| Compound | Space group | System | Method | Remark | Result | experiment |
|---|---|---|---|---|---|---|
| distrontium rhodate | I4/mmm, #139 | 6 GPa | DFT-PBE | - | density of states N(E) averaged over approximately EF ± 0.2 eV 0.429 states/eV per atom; DOS spin polarization near EF -39.29 %; largest atomic spin magnetic moment 0.634 Bohr magnetons | - |
| ordered InGa₀.₅Al₀.₅O₃ | P6̄m2, #187 | uniaxial strain ε = +3% along [112̄0] | DFT (LDA) | - | strain averaged over the two transverse directions -1.031 % | - |
| Ba₂CrCuF₈ | Fmmm, #69 | -0.75% (100) biaxial strain | DFT-PBE | - | calculated VBM–CBM gap 0.00 eV | - |
| In₃SbTe₆ | - | 2D sheet | DFT-HSE06 | - | calculated smallest direct gap 1.068 eV | - |
| Tl2SnF6 | P-3m1 | - | DFT-PBE | - | elastic modulus C33 31.88 GPa; elastic modulus C44 5.08 GPa; Voigt-Reuss-Hill Poisson ratio ν_VRH 0.379; polycrystalline P-wave velocity 2.251 km/s; polycrystalline transverse sound velocity 0.995 km/s; Debye temperature from elastic constants 127.0 K | - |
| C15 Co₂Ti | - | uniaxial strain ε = -1.5% along [001] | DFT-PBEsol | - | atomic volume 11.7 Å³ per atom | unstrained Co2Ti (Fd-3m): volume 12.55 Å³/atom (diffraction) |
| tetragonal Fe2As | P4/nmm | -0.75% biaxial strain in the (001) plane | DFT-PBE | - | atomic volume 12.9 Å³ per atom | unstrained Fe2As (P4/nmm): volume 13.10 Å³/atom (diffraction) |
| BaSn₂Zn₂ | P4/nmm, #129 | +1% (001) biaxial strain | DFT-PBEsol | doubtful | density of states N(E) averaged over approximately EF ± 0.2 eV 0.310 states/eV per atom | - |
| AuCl | - | sheet, -0.5% biaxial strain in its plane | SCAN | doubtful | reciprocal of the direction-averaged inverse hole effective mass 0.338 m_0 | - |
| wurtzite MgO | P63mc | on the lattice of ZnO | CHGNet 0.3.0 (machine-learned potential) | - | polycrystalline shear modulus in the Voigt-Reuss-Hill approximation 32.55 GPa; polycrystalline Young's modulus (Hill) 87.00 GPa; elastic modulus C11 143.0 GPa; elastic modulus C12 81.52 GPa; elastic modulus C13 62.51 GPa; elastic modulus C33 111.9 GPa | unstrained MgO (Fm-3m): shear modulus 130.8 GPa, Young's modulus 310 GPa (ceramic, typical value) |
| CoMo₂ | Fm3̄m, #225 | 2.5 GPa | DFT-PBEsol | not the ground state; doubtful | magnetic moment 0.00 Bohr magnetons per atom | - |
| CdZn3Te4 | Amm2 | +1.6% uniaxial strain along [001] | PET-MAD-S 1.6 (machine-learned potential) | - | total energy per atom referenced to zero strain 0.906 meV atom⁻¹; σ_uniaxial (tensile > 0) 0.598 GPa | - |
| AlO₄ScZn | R3m, #160 | +1% (0001) biaxial strain | rigid-ion Morse (force field) | - | atomic volume 10.8 Å³ per atom | - |
| CoO₆RuSc₂ | C2/m, #12 | - | optB88-vdW | doubtful: it includes the strain energy of another functional's geometry | ΔHf -2.41 eV/atom | - |
| PbS₂Zn | P3m1, #156 | - | MACE-MPA-0 (machine-learned potential) | - | ΔHf -0.53 eV/atom | - |
| O₈Ti₃W | P2/m, #10 | +0.75% [010]/[001] shear strain | vdW-DF-cx | - | total energy per atom referenced to zero strain 0.203 meV atom⁻¹; shear stress τ 0.816 GPa | - |
| ordered MoS₁.₅Se₀.₅ | P3̄m1, #164 | P3̄m1 configuration, 20% heteroatomic pairs | r2SCAN+rVV10 | doubtful: it includes the strain energy of another functional's geometry | energy difference ΔE with respect to the P3m1 ordered configuration 0.819 meV atom⁻¹ | - |
| CPb₉ | I4̄, #82 | - | LAK | - | density of states N(E) averaged over approximately EF ± 0.2 eV 0.538 states/eV per atom | - |
| V | Im-3m | at 7.5 GPa | DFT-PBEsol | - | unit cell dimension a 2.925 angstrom; crystal density 6.762 g cm⁻³; average nearest-neighbor distance 2.533 angstrom; minimum first-shell distance around V 2.533 angstrom; maximum distance from V to its first-shell neighbors 2.533 angstrom; ΔV/V0 -3.507 % | V (Im-3m) at ambient pressure: density 6.1 g/cm³ (293 K); V (bcc, Im-3m) at ambient pressure: a = 3.039 Å (298 K) |
| ordered Hf₀.₇₅Zr₀.₂₅S₁.₂₅Se₀.₇₅ | Pm, #6 | - | DFT (LDA) | - | calculated VBM–CBM gap 0.33 eV | - |
| ordered PdSi₀.₂₅Ge₀.₇₅ | I4mm, #107 | uniaxial strain ε = -1.6% along [100] | DFT-PBE | - | lattice constant c 10.43 angstrom; crystal density 8.932 g cm⁻³; average nearest-neighbor distance 2.563 angstrom; minimum first-shell distance around Pd 2.504 angstrom; maximum distance from Pd to its first-shell neighbors 3.034 angstrom; strain averaged over the two transverse directions 0.368 % | - |
| ordered PdNiSi₀.₅Ge₁.₅ | Pm, #6 | uniaxial strain ∥ [100]: +3%, transverse dimensions constant | AM05 | - | density of states N(E) averaged over approximately EF ± 0.2 eV 0.365 states/eV per atom | - |
| delafossite copper indium oxide | R3̄m, #166 | - | mBJ | - | calculated VBM–CBM gap 0.50 eV | - |
| ordered Hg₀.₈Zn₀.₂Se | R3m, #160 | uniaxial strain ε = +2% along [0001] | Stillinger-Weber (force field) | - | total energy per atom referenced to zero strain 2.022 meV atom⁻¹; σ_uniaxial (tensile > 0) 1.224 GPa | - |
| AlAs₃BiGa₃ | Pm, #6 | - | DFT-PBEsol | - | crystal density 5.593 g cm⁻³; average nearest-neighbor distance 2.489 angstrom; unit cell dimension a 7.155 angstrom; unit cell dimension b 4.113 angstrom; lattice constant c 7.165 angstrom; angle between the a and c axes of the conventional cell 109.4 degrees | - |
| HfZrMo2O8 | Pmmm | - | DFT-PBEsol | - | ΔHf -2.61 eV/atom | - |
| C₂PbTi₄Zn | P6̄m2, #187 | - | DFT-PBE | - | density of states N(E) averaged over approximately EF ± 0.2 eV 0.486 states/eV per atom | - |
| SSeZr | - | 2D sheet, in-plane strain: +0.5%, biaxial | optB86b-vdW | doubtful | E_vac − E_CBM 5.31 eV | - |
| cubic CsO4Cl | F-43m | +2.4% biaxial strain in the (001) plane | GW (G₀W₀@PBEsol) | - | calculated VBM–CBM gap 8.55 eV | - |
| PbSe₅Sn₄ | I4/mmm, #139 | - | PET-OMAD-S (machine-learned potential) | - | ΔHf -0.46 eV/atom | - |
| B1 scandium monosulphide | - | - | DFT-PBE | - | density of states N(E) averaged over approximately EF ± 0.2 eV 0.541 states/eV per atom; average Fermi velocity 7.150 10⁵ m/s | - |
| HfN₃TiZr | Imm2, #44 | +1.5% (001) biaxial strain | PET-MAD-S 1.6 (machine-learned potential) | - | atomic volume 11.4 Å³ per atom | - |